{"compound": "NaHZr2O5", "space_group": "Cm", "method": "r2SCAN+D3(BJ)", "mean atomic volume [Å³ per atom]": 13}
{"compound": "La2FeAlO6", "space_group": "C2/m", "method": "revPBE", "remark": "doubtful: it includes the strain energy of another functional's geometry", "ΔH_f [eV/atom]": -2.6}
{"compound": "wolframite-type ScNbO4", "space_group": "P2/c", "system": "+1% biaxial strain in the (001) plane", "method": "GGA-PBEsol", "remark": "doubtful", "hole conductivity effective mass (directional harmonic mean) [m0]": 2.445}
{"compound": "ordered Ta0.75Nb0.25N", "space_group": "C2", "system": "[010], [100] shear strain component = +2.25%", "method": "r²SCAN", "mean nearest-neighbour distance [Å]": 2.203, "shortest Nb nearest-neighbour distance [Å]": 2.207, "longest Nb–X distance (X = first-shell neighbor) [Å]": 2.290}
{"compound": "Ga2SiO5", "space_group": "Pnma", "system": "biaxially strained by -3% in the (010) plane", "method": "GGA-PBE", "longest Ga–X distance (X = first-shell neighbor) [Å]": 2.006, "strain perpendicular to the (010) plane [%]": 2.012}
{"compound": "ordered Hf0.5Zr0.5S2", "space_group": "Cmmm", "method": "PET-OMAD-S (machine-learned potential)", "ΔH_f [eV/atom]": -1.5}
{"compound": "Sn2Mn3Zr3", "space_group": "P-6m2", "method": "AM05", "electronic density of states near the Fermi level (within about 0.2 eV) [states/eV per atom]": 0.978, "electron spin polarization in an energy window around E_F [%]": -15.10, "largest atomic spin magnetic moment [μB]": 3.135}
{"compound": "NiSnO2Cl2", "system": "sheet, -0.75% uniaxial strain along a shortest lattice vector", "method": "SevenNet-0 (machine-learned potential)", "strain energy [meV atom⁻¹]": 0.337, "uniaxial stress (tension positive) [N/m]": -0.632}
{"compound": "Sc2SeTe2", "system": "freestanding sheet", "method": "HSE", "conduction band minimum below the vacuum level [eV]": 4.7}
{"compound": "MoSnSe4", "space_group": "Imma", "method": "MACE-MPA-0 (machine-learned potential)", "ΔH_f [eV/atom]": -0.3}
{"compound": "Si4C3Ge", "space_group": "Pmm2", "method": "LDA", "remark": "doubtful: it includes the strain energy of another functional's geometry", "ΔH_f [eV/atom]": 0.3}
{"compound": "WGaIn7Se7", "space_group": "P3m1", "method": "r2SCAN+rVV10", "mean atomic volume [Å³ per atom]": 28}
{"compound": "GaIn2Se3", "space_group": "C2/m", "method": "PET-OMat-S+D3(BJ) (machine-learned potential)", "shear modulus (VRH average) [GPa]": 15.38, "Young's modulus (Voigt–Reuss–Hill average) [GPa]": 38.59}
{"compound": "molybdenum(IV) telluride", "system": "freestanding sheet", "method": "RPBE", "IP [eV]": 4.8}
{"compound": "MnFeCo6", "space_group": "P4/mmm", "method": "PET-OMat-S (machine-learned potential)", "K_0 [GPa]": 93}
{"compound": "ellisite (Tl3AsS3)", "space_group": "R3m", "method": "r²SCAN", "mean atomic volume [Å³ per atom]": 28, "measured": "volume = 26.41 Å³/atom (diffraction)"}
{"compound": "Sr2HfSnO6", "space_group": "P4/m", "method": "LDA", "remark": "doubtful: it includes the strain energy of another functional's geometry", "ΔH_f [eV/atom]": -3.2}
{"compound": "alpha-zirconium nitride bromide", "system": "biaxially strained by -0.8% in the (001) plane", "method": "r2SCAN+D3(BJ)", "hole conductivity effective mass (directional harmonic mean) [m0]": 0.784, "strain energy [meV atom⁻¹]": 1.871, "avg. in-plane stress (+ = tension) [GPa]": -1.662}
{"compound": "wurtzite GaN", "space_group": "P63mc", "method": "LDA", "second-order elastic constant C33 [GPa]": 403.3, "second-order elastic constant C44 [GPa]": 90.61, "ν (Hill average)": 0.288, "Vickers hardness (empirical model) [GPa]": 16.00, "longitudinal wave speed c_L in a polycrystal [km s⁻¹]": 7.678, "polycrystalline shear wave velocity [km s⁻¹]": 4.186, "measured": "C33 = 398 GPa (wurtzite, single crystal, bulk), C44 = 105 GPa (298 K), Poisson's ratio = 0.18 (single crystal, 298 K), Knoop hardness = 10.8 GPa (wurtzite, 300 K), longitudinal speed of sound = 8 km/s (wurtzite), transverse speed of sound = 4.44 km/s (from the single-crystal elastic constants)"}
{"compound": "In3NPAs", "space_group": "P3m1", "method": "PET-OMAD-S (machine-learned potential)", "lowest zone-center optical phonon frequency (negative if imaginary) [cm^-1]": 37.02}
{"compound": "PdCs2Br3Cl", "space_group": "Amm2", "method": "optB88-vdW", "remark": "doubtful", "electron effective mass m* [m0]": 1.00}
{"compound": "AlSc2N3", "space_group": "P-3m1", "system": "+3% [1-100] uniaxial strain", "method": "MACE-MPA-0 (machine-learned potential)", "strain energy [meV atom⁻¹]": 9.561, "stress along the uniaxial loading direction (positive for tension) [GPa]": 9.493}
{"compound": "In2BN3", "space_group": "Cmc2_1", "method": "HSE06@PBE", "calculated E_g (direct) [eV]": 2.255}
{"compound": "orthorhombic ruthenium diboride", "system": "biaxially strained by +0.8% in the (001) plane", "method": "r²SCAN", "electronic density of states near the Fermi level (within about 0.2 eV) [states/eV per atom]": 0.193, "strain energy [meV atom⁻¹]": 2.206, "avg. in-plane stress (+ = tension) [GPa]": 4.929}